Calculated properties

At the AM05 level, Mn (space group I4/mmm, no. 139) shows a net moment of 0.00 μB per atom.

According to PBE, YIn2BN4 (space group I4/mmm) (remark: without LO-TO splitting) has a top optical phonon of 945 cm⁻¹.

According to PBE+D3, trigonal Te (at 8 GPa) (remark: doubtful: it relaxed to a cell whose proportions differ from the given one's by over 8%) has a lowest optical phonon at the zone centre (negative if imaginary) of 76.53 cm⁻¹.

At the PBE level, Pd6MnO8 (space group Fm-3m, no. 225) (on the lattice of Ni6MnO8) shows a theoretical band gap of 0.00 eV.

At the PBEsol level, Y4ZnAs4O (space group P-43m, no. 215) (on the lattice of Y4ZnP4O) shows a density of states within about 0.2 eV of the Fermi level of 0.198 states/eV per atom.

At the rigid-ion Morse (force field) level, Sc2O3 (space group R3m, no. 160) (+1% uniaxial strain along [1-100]) shows an energy relative to the unstrained cell of 0.387 meV/atom and a uniaxial stress, positive in tension of 0.978 GPa.

At the PBEsol level, CoCu3Al5 (space group P2/m, no. 10) (at 4 GPa) (remark: doubtful) shows a largest spin moment on one atom of 0.348 μB.

At the vdW-DF-cx level, cubic perovskite KNiF3 (space group Pm-3m, no. 221) (+3% biaxial strain in the (001) plane) shows a largest spin moment on one atom of 1.559 μB. Experimentally, unstrained KNiF3 (cubic, Pm-3m) has an ordered moment of 2.2 μB (for Ni, 4.2 K).

According to LDA, InGaAl2O6 (space group R3) (+1.5% biaxial strain in the (0001) plane) has a hole mass (harmonic mean over directions) of 2.000 m_e.

According to LDA, BaSrCa2Sn2 (space group Pmn21) (+5.4% shear strain between [001] and [100]) has a theoretical smallest direct gap of 0.316 eV.

According to PW91, tetragonal PtS (remark: without LO-TO splitting) has a top optical phonon of 455 cm⁻¹.

At the WC level, BaHg2As2 (space group I4/mmm, no. 139) (+2.4% uniaxial strain along [110], other dimensions held) shows a density of states within about 0.2 eV of the Fermi level of 0.213 states/eV per atom, an energy relative to the unstrained cell of 3.334 meV/atom and a uniaxial stress, positive in tension of 1.703 GPa.

According to MACE-MPA-0 (machine-learned potential), BaMg2Bi2 (space group P-3m1, no. 164) has a bulk modulus of 34 GPa.

At the PBEsol level, a nanosheet of HfS2 shows a hole mass (harmonic mean over directions) of 0.238 m_e and a mean in-plane Young's modulus of the sheet of 81.45 N/m.

According to PBEsol, Ba6SiGeO10 (space group I-42m) (-1% biaxial strain in the (110) plane) has a volume of 16.6 Å³ per atom.

At the HSE06@PBE level, Ta2O5 (space group C2/m, no. 12) (-1.5% biaxial strain in the (001) plane, other dimensions held) shows a theoretical smallest direct gap of 3.931 eV. Measurements on unstrained Ta2O5 (Amm2) find a band gap of 4.0 eV (powder, diffuse reflectance).

According to PBEsol, Ti3InN (space group Pm-3m, no. 221) (+1.5% uniaxial strain along [110]) has a lowest optical phonon at the zone centre (negative if imaginary) of 155.1 cm⁻¹.

At the PBEsol level, InGa2As2Sb (space group P3m1, no. 156) (+4.5% biaxial strain in the (0001) plane) shows a strain normal to the (0001) plane of -2.369 %.

At the MACE-MPA-0 (machine-learned potential) level, MgGd2Ge2 (space group P4/mbm, no. 127) (-0.75% uniaxial strain along [001]) shows an energy relative to the unstrained cell of 0.494 meV/atom and a uniaxial stress, positive in tension of -0.896 GPa.

According to MACE-MPA-0 (machine-learned potential), FeCoNi (space group Imm2, no. 44) (+3% biaxial strain in the (001) plane) has an energy relative to the unstrained cell of 19.35 meV/atom and a mean in-plane stress, positive in tension of 8.877 GPa.

At the LDA level, Ti2Ru2AsP (space group P-6, no. 174) (on the lattice of Hf2Ru2AsP) shows a mean distance to the nearest neighbour of 2.485 Å and a mean distance from the Ti site to its 15 nearest neighbours of 2.962 Å.

According to PBE+D3(BJ), PdTa2S2Se4 (space group C2/m, no. 12) (+1% biaxial strain in the (010) plane) has a volume of 20.9 Å³ per atom.

According to PBEsol, IrPdGe (space group P6_3/mmc, no. 194) (on the lattice of IrNiGe) has a density of states within about 0.2 eV of the Fermi level of 0.459 states/eV per atom.

At the r²SCAN level, rock-salt KBr (space group Fm-3m, no. 225) shows a lattice constant a of 6.608 Å, a density of 2.739 g/cm³, a mean distance to the nearest neighbour of 3.304 Å, a shortest distance from K to its first shell of neighbours of 3.304 Å and a longest distance from K to its first shell of neighbours of 3.304 Å. In experiments on KBr (Fm-3m), a = 6.59 Å (298 K) and the density is 2.75 g/cm³ (NaCl type, 293 K, X-ray).